Q: What does AM05 give for Heusler InAg2Li?
A: The V/N is 17.4 Å3/atom.
Experiment gives it a volume of 17.72 Å³/atom (diffraction).

Task: estimate the hybrid DFT (HSE06) result for SrZnO2 (R-3m) (-1.2% biaxial strain in the (0001) plane).
Answer: V/N 18.7 Å3/atom
When unstrained SrZnO2 (Pnma) is measured, the volume is 13.90 Å³/atom (diffraction).

Task: estimate the PET-OMat-S+D3(BJ) (machine-learned potential) result for ZrSiC2 (P3m1) (under an applied pressure of 7.5 GPa).
Answer: V/N 12.7 Å3/atom

Q: What does rSCAN give for CdMgTe2 (Pmn21)?
A: The V/N is 34.5 Å3/atom.